zinc oxide (space group No. 216), ε = +2.4% along [001], all other strain components zero by QSGW → theoretical band gap Eg 3.75 eV; vs expt.: unstrained ZnO (zinc blende, F-43m): band gap 3.27 eV
Nb2WC2 (space group No. 160) by rVV10 → theoretical band gap Eg 0.00 eV
silver aluminum selenide (space group No. 115), (001) in-plane biaxial strain of +1.2% by M06-SX → theoretical band gap Eg 1.97 eV; vs expt.: unstrained AgAlSe2 (chalcopyrite, I-42d): band gap 2.55 eV
LaCuO (space group P4/nmm) by r²SCAN → theoretical band gap Eg 0.00 eV
BeAu2SnS4 (space group No. 82) by B1WC → theoretical band gap Eg 0.91 eV
GeTiO4 (space group No. 13), fixed GeSiO4 cell by HSE06 → theoretical band gap Eg 4.35 eV
alpha-GeTe (space group R3m), -1% uniaxial strain along [1-100] by MN12-SX → theoretical band gap Eg 1.26 eV; vs expt.: unstrained GeTe (distorted rock salt, R3m): band gap 0.6 eV
TlCdFI2 (space group No. 11), fixed TlCdFBr2 cell by DD-PBE0 → theoretical band gap Eg 3.07 eV
V3CrW2 (space group Amm2) by r²SCAN → theoretical band gap Eg 0.00 eV
GaSeF (space group No. 12) by DD-RSH-CAM → theoretical band gap Eg 3.96 eV
InAl5As3P3 (space group No. 156) by HISS → theoretical band gap Eg 1.53 eV
Ge2P2Te5 (space group No. 164) by r2SCAN+rVV10 → theoretical band gap Eg 0.21 eV
KLuSe2 (space group P-3m1) by CAM-B3LYP → theoretical band gap Eg 5.75 eV
Ti4IrAg (space group P4/mmm) by r2SCAN+SOC → theoretical band gap Eg 0.00 eV
manganese mononitride (space group No. 189) by HSE06 → theoretical band gap Eg 0.00 eV
La2PtCu (space group No. 38), (100) in-plane biaxial strain of -1.2% by LDA → theoretical band gap Eg 0.00 eV
InPbI2Br (space group No. 8), fixed InSnI2Br cell by WC → theoretical band gap Eg 1.53 eV
AgBi3S6 (space group No. 2), -0.8% uniaxial deformation along [010] by GGA-PBEsol → theoretical band gap Eg 0.00 eV
cadmium diarsenide (space group No. 98) by evGW0@PBEsol → theoretical band gap Eg 0.66 eV; vs expt.: band gap 1.0 eV (tetragonal)
Ga3AlPAs3 (space group No. 25), (001) plane strained biaxially by +1.5%, remaining dimensions unchanged by LDA → theoretical band gap Eg 0.83 eV
PbZn3Se4 (space group R3m) by HSE06 → theoretical band gap Eg 1.41 eV
GaAl5N6 (space group No. 156) by HSE06 → theoretical band gap Eg 4.10 eV
InAl4PAs4 (space group Imm2) by PBE0+SOC → theoretical band gap Eg 2.54 eV
CdZn4O5 (space group C2/m), on the lattice of MgZn4O5 by r²SCAN → theoretical band gap Eg 1.40 eV
InGaAlAs3 (space group No. 20) by HSE06 → theoretical band gap Eg 1.42 eV
CuLu3Sb2Te2 (space group No. 115) by HISS → theoretical band gap Eg 2.05 eV
Zr3Mo (space group No. 65), fixed Ta3Mo cell by HSE06 → theoretical band gap Eg 0.00 eV
CO2 (space group Pnma), at 3 GPa by HSE06+D3 → theoretical band gap Eg 8.60 eV
Mg2Hg2Te3Se (space group No. 42) by MS0 → theoretical band gap Eg 0.83 eV
Hf2PdTe6 (space group No. 148) by BEEF-vdW → theoretical band gap Eg 0.00 eV
NaRb2TlCl6 (space group R-3) by vdW-DF3-opt1 → theoretical band gap Eg 2.00 eV
palladium diselenide (space group No. 205) by HISS → theoretical band gap Eg 0.00 eV; vs expt.: PdSe2 (distorted pyrite-type orthorhombic, Pbca): band gap 0.4 eV